{"formula": "trigonal Li7MgBi", "sg": "P3m1", "xc": "r2SCAN+rVV10", "calculated energy gap [eV]": 0.0}
{"formula": "K6LiMg4AlSb2As4", "sg": "C222", "xc": "r2SCAN+rVV10", "B_0 [GPa]": 29}
{"formula": "Cd30TiSe32", "sg": "P-43m", "xc": "HSE06", "calculated energy gap [eV]": 1.6}
{"formula": "orthorhombic GaSiAs", "sg": "Pmn21", "xc": "r2SCAN", "magnetic moment [μB per atom]": 0.0}
{"formula": "monoclinic Mn2FeCoAl4", "sg": "C2/m", "xc": "r2SCAN", "magnetic moment [μB per atom]": 0.0}
{"formula": "rhombohedral KBa7Bi3Se3", "sg": "R3", "case": "neutral V_{Se}", "xc": "r2SCAN", "vacancy-induced change in total magnetic moment [Bohr magnetons]": 0.00}
{"formula": "monoclinic CuAlSi2N4", "sg": "Pc", "case": "Ni_{Si}", "xc": "the study of a defect (r2SCAN, against HSE06's band edges)", "defect formation energy E_f (E_F at midgap, most favorable chemical potentials) [eV]": 1.30}
{"formula": "Mg2ScTaO6", "sg": "R3", "xc": "HSE06", "magnetic moment [μB per atom]": 0.0}
{"formula": "orthorhombic SrSn2O3", "sg": "Pcca", "xc": "r2SCAN+rVV10", "theoretical density [g/cc]": 4.60, "energy above the lowest-energy combination of other phases [meV/atom]": 139, "energy of cohesion [eV per atom]": 4.90}
{"formula": "hexagonal AlTi2TaN4", "sg": "P63/mmc", "case": "(10-10) surface plane", "xc": "PBEsol", "electron work function [eV]": 3.4}
{"formula": "hexagonal TlGe3TaO9", "sg": "P-6c2", "xc": "r2SCAN", "formation energy per atom [eV per atom]": -2.0}
{"formula": "monoclinic Gd12Ga4O23", "sg": "Pm", "xc": "r2SCAN", "theoretical density [g/cc]": 7.62, "energy above the lowest-energy combination of other phases [meV/atom]": 32}
{"formula": "LuN", "sg": "Fm-3m", "xc": "r2SCAN+rVV10", "volume per atom [Å³/atom]": 13, "observed": "volume = 13.53 Å³/atom (diffraction)"}
{"formula": "hexagonal CaInN", "sg": "P63mc", "case": "(21-30) surface plane", "xc": "r2SCAN", "γ_surf [J/m²]": 0.9}
{"formula": "monoclinic Ba16OsW7O40", "sg": "Cm", "xc": "r2SCAN", "B_0 [GPa]": 89}
{"formula": "cubic Yb2Pa2O7", "sg": "Fd-3m", "case": "(111) surface plane", "xc": "r2SCAN", "γ_surf [J/m²]": 1.0}
{"formula": "cubic Cs2PoTeO6", "sg": "Fm-3m", "xc": "r2SCAN", "calculated energy gap [eV]": 1.1}
{"formula": "BiNbO4", "sg": "Cc", "xc": "G0W0@r2SCAN (with r2SCAN's spin-orbit coupling added)", "calculated E_g^dir (G0W0+SOC) [eV]": 4.19, "calculated ΔE_g (direct minus fundamental, SOC-corrected G0W0) [eV]": 0.03}
{"formula": "Mn2CoGa", "sg": "Imm2", "xc": "r2SCAN", "remark": "the magnetic order is undecided", "magnetic moment [μB per atom]": 0.0, "observed": "Mn2CoGa (F-43m): saturation moment per atom = 0.495 μB (polycrystal, 5 K, SQUID)"}
{"formula": "MgHfTe3", "sg": "R-3", "case": "interstitial Ag", "xc": "r2SCAN+rVV10", "remark": "may include the filling of a band", "binding energy of an extra silver atom to the host lattice [eV]": -0.72}
{"formula": "rhombohedral NaZnInSeS2", "sg": "R3m", "xc": "r2SCAN", "ionisation energy of a hydrogen-like donor [meV]": 18.8, "donor Bohr radius [Å]": 30.7, "ε_static (point-charge screening)": 12.4}
{"formula": "orthorhombic Sr5RuO8", "sg": "Pbam", "xc": "PBEsol", "theoretical density [g/cc]": 5.28, "energy above the lowest-energy combination of other phases [meV/atom]": 43, "DOS at the Fermi level [per eV per atom]": 0.62}
{"formula": "2H-copper indium oxide", "xc": "HSE06", "formation energy per atom [eV per atom]": -1.2}
{"formula": "ZrMn6AlSn5", "sg": "P-6m2", "xc": "r2SCAN", "volume per atom [Å³/atom]": 18}